Compound; Symmetry; Case; Method; Result; expt.
Cs₂NaBiCl₆; Fm3̄m; -; HSE06; calculated energy band gap 4.69 eV; optical gap = 3.42 eV (UV-vis absorption)
K₂CrO₄; Pnma; -; PET-OMATPES (a learned potential that was trained on r2SCAN), at its own relaxed structure and not DFT's; atomic volume 16.5 Å³ per atom; volume = 16.84 Å³/atom (diffraction)
cubic Laves phase LaRu₂; -; -; r2SCAN+rVV10; atomic volume 18.6 Å³ per atom; volume = 19.10 Å³/atom (diffraction)
Bi₂Ga₄O₉; Pbam; -; PBE+D3; "length of lattice vector a 7.959 Å; lattice constant b 8.387 Å; c lattice constant 5.959 Å"; a = 7.934, b = 8.301, c = 5.903 Å (diffraction, on the paper's own axes)
FeB-type HfSi; -; -; AM05; ΔH_f -0.93 eV per atom; formation enthalpy = -142.26 kJ/mol
MgCu2-type ZrZn₂; -; -; r2SCAN+D4; ΔH_f -0.37 eV per atom; formation enthalpy = -148 kJ/mol (298 K)
CaTiSiO₅; C2/c; -; PBE+D3; "length of lattice vector a 6.573 Å; lattice constant b 8.717 Å; c lattice constant 7.046 Å; β 113.72 degrees"; -
CeCu2Si2; I4/mmm; -; rVV10; "C33 182 GPa; C44 87.2 GPa; C66 62.2 GPa"; -
matlockite-type BiOBr; -; geometry optimized at the r²SCAN+rVV10 level; G₀W₀@HSE06; calculated energy band gap 3.76 eV; band gap = 2.75 eV
α-BiTaO₄; -; -; MS2; ΔH_f -2.24 eV per atom; -
EuWO4; I41/a; -; PBE0; total (electronic + ionic) dielectric constant 9.5; static permittivity = 7.3 (scheelite type, at 450 kHz)
NaCl-type ThN; -; -; PBE; ΔH_f -1.54 eV per atom; formation enthalpy = -391.2 kJ/mol (298 K)